Crystal; Symmetry; System; Functional; Result; measured
B2 CoFe; Pm-3m; -; PBEsol; "lattice parameter a 2.799 angstrom; D_calc 8.692 g/cc; ⟨dNN⟩ 2.424 angstrom; minimum distance from Co to its nearest neighbors 2.424 angstrom; largest Co–ligand distance in the first coordination shell 2.424 angstrom"; a = 2.855 Å (CsCl type (B2)), density = 8.2 g/cm³ (wairauite)
SrCaSe₄; P4/mmm; -; HSE06; computed band gap Eg 0.00 eV; -
VSn₂S₆; C2/m; -; LDA (VWN); computed band gap Eg 0.00 eV; -
oxammite (C₂H₁₀N₂O₅); -; +1.6% (100) biaxial strain; RS-DDH; computed band gap Eg 7.55 eV; -
MgFeIr2; Fm-3m; -; LDA; computed band gap Eg 0.00 eV; -
Sc₆PtS₂; P-62m; -; PBEsol; mean atomic volume 18.4 Å³/atom; -
Na2SeS; P63mc; +1.6% biaxial strain in the (10-10) plane, other dimensions held; DSH; computed min. direct gap 2.514 eV; -
Hf₃Fe; Cmcm; -; LDA (VWN); density of states N(E) averaged over approximately EF ± 0.2 eV 1.115 states/eV per atom; -
Al2SiSe; I-42d; at 4 GPa; HSE06; computed min. direct gap 1.899 eV; -
Mg₂ZnSe₂Te; I-4m2; -; RS-DDH; computed band gap Eg 2.76 eV; -
BaAg₂Pd; Cmcm; +1.6% (100) biaxial strain; PET-MAD-S 1.6 (machine-learned potential); "strain-induced change in total energy 2.187 meV/atom; mean in-plane normal stress in the tension-positive convention 0.903 GPa"; -
lead(II) sulfide; Amm2; -; r²SCAN+rVV10; mean atomic volume 28.6 Å³/atom; PbS (Fm-3m): volume = 26.06 Å³/atom (250 K, diffraction)